First-principles data

1. AgGeY in P-62m: GGA-PBE net magnetization 0.00 Bohr magnetons per atom
2. WOSe2 in Cmme: HSE06 hybrid DFT calculated E_g (direct) 1.53 eV
3. boron oxyfluoride in Pca2_1: r2SCAN meta-GGA mean atomic volume 9.6 Å³/atom
4. La3PS3 in R3c: r2SCAN meta-GGA mean atomic volume 24.5 Å³/atom
5. HILi2O in Pnma: r2SCAN meta-GGA formation enthalpy -1.56 eV atom⁻¹
6. strontium hydroxychloride in P6_3mc: r2SCAN meta-GGA hydrogenic donor binding energy 218.68 meV, hydrogenic donor radius 5.8 Å, static permittivity ε_s in the screened Coulomb potential of a point charge 6.3
7. LiIr3 in Imm2: GGA-PBE formation enthalpy -0.18 eV atom⁻¹
8. FNO4Th3 in Imm2: HSE06 hybrid DFT formation enthalpy -3.66 eV atom⁻¹
9. B3Os2Ru2 in R3m: r2SCAN meta-GGA density 13.61 g/cm³, energy above the convex hull of competing phases 52 meV per atom, E_coh per atom 7.00 eV atom⁻¹, density of states at the Fermi level 0.40 per eV per atom
10. tetragonal thallium indium diselenide in I4/mcm: r2SCAN+rVV10 density 7.11 g/cm³, energy above the convex hull of competing phases -41 meV per atom, E_coh per atom 3.27 eV atom⁻¹ [measured: density = 7.18 g/cm³ (tetragonal, single crystal, 293 K)]
11. NV⁻ in 3C-SiC at (−0.8, −0.8, 0)% strain: our DFT code (PBE, 216 sites) D_ZFS 1054 MHz, Fermi contact hyperfine coupling a of ¹³C at C1 57.4 MHz, carbon-13 dipolar hyperfine constant b at the C1 site 21.6 MHz
12. L21 Co2SnTi: r2SCAN meta-GGA formation enthalpy -0.37 eV atom⁻¹ [measured: formation enthalpy = -154 kJ/mol (powder, 298 K, high-temperature direct synthesis calorimetry)]
13. lead aluminate in Ama2: vdW-DF3-opt2 mean atomic volume 14.2 Å³/atom [measured: volume = 14.14 Å³/atom (diffraction)]
14. HF/HCOOH at 225 °C and 3000 Pa: B3LYP-D3(BJ) saddle energies with OrbMol vibrations in Eyring rates (remark: the pressure is the additive's, beside 1,000 Pa of HF) branching fraction of the additive-assisted channel in nitride etching 0.98, log₁₀ of the nitride selectivity S_nitride 4.73
15. AlCDyOs2 in Cmcm: r2SCAN meta-GGA (remark: 4f moments left out) net magnetization 0.00 Bohr magnetons per atom
16. LiNdO2 in Pnma: r2SCAN meta-GGA density 5.47 g/cm³, energy above the convex hull of competing phases 27 meV per atom
17. Si3Ta2Y3 in P6_3/mcm: r2SCAN meta-GGA calculated band-gap energy 0.00 eV
18. Sm2O2(SO4) in C2/c: r2SCAN meta-GGA density 6.32 g/cm³, energy above the convex hull of competing phases -100 meV per atom [measured: density = 6.45 g/cm³ (X-ray density)]
19. D03 LaMg3(311): r2SCAN+rVV10 surface energy 1.05 J/m2
20. BaYCu4 in Pmma, (010) surface: r2SCAN meta-GGA electron work function 1.91 eV
21. solid solution of 24 mol% GaAs in GaP, Be-doped at a level of 10^17.25 cm⁻³, grown under hydrogen (10^−1 bar, 800 °C, anion share 0.4) and thermally annealed at 550 °C: VASP (PBEsol with hybrid band edges) log₁₀ of the hole density in cm⁻³ 17.22, acceptor transition level relative to the VBM 0.0347 eV, supersaturation expressed as a chemical potential difference -0.896 eV
22. sodium hexafluorohafnate in P-1: r2SCAN meta-GGA formation enthalpy -3.65 eV atom⁻¹
23. 4H-SiC grown at T = 2200 °C with anion share 1 and doped with Al to 10^20.4 cm^-3: VASP (PBEsol) log₁₀ of the hole density in cm⁻³ 20.40, acceptor transition level relative to the VBM 0.160 eV, log₁₀ of the charge carried by compensating defects in e per cm³ 16.81, supersaturation expressed as a chemical potential difference -0.298 eV
24. NbN on 1.4 nm HfO2 and 0.7 nm SiO2, cap plane with 1 Sc, oxygen plane with 3 N, contact plane with 4 W, second plane with 4 C: PBEsol rigid separation work of separation (WoS) 7.64 J/m2
25. CaCs2F4 in I4/mmm: r2SCAN+rVV10 formation enthalpy -3.55 eV atom⁻¹
26. Cl12Na2PdZn3 in P-31m: rev-vdW-DF2 net magnetization 0.00 Bohr magnetons per atom
27. AlP on SiGe3 at −0.76% strain, cation first, with Sb–Zn pairs: our DFT code (PBE) (remark: positive if it keeps its carrier in the second material) valence-band offset ΔE_v 0.918 eV, conduction band edge discontinuity at the interface 0.287 eV
28. CaF6Mg2 in P-31m: HSE06 hybrid DFT mean atomic volume 12.6 Å³/atom
29. ilmenite-type zinc metatitanate(0001) in R-3: the study of adsorption in HSE06+D4 (starting from r2SCAN's structures) E_ads of OH (HSE06+D4) 2.28 eV
30. Rb2PtH6 in P63mc: r2SCAN meta-GGA calculated band-gap energy 4.76 eV
31. BAs with Be impurities at 10^17.7 cm⁻³, grown at 900 °C under conditions corresponding to 1 on a scale from anion-poor (0) to anion-rich (1): HSE (25% exact exchange, 33% in cubic BN) defect energies in mass action log₁₀ of the hole density in cm⁻³ 17.57, common logarithm of the solubility per cubic centimeter 18.97, supersaturation expressed as a chemical potential difference -0.584 eV
32. B2CIr2La in I4/mmm, hydrogen interstitial defect (H_i): r2SCAN meta-GGA binding energy for single-H insertion -0.14 eV, relaxation volume Ω_rel of an interstitial hydrogen atom 2.3 Å^3, difference in total cell magnetic moment (with minus without one interstitial H atom) 0.00 μB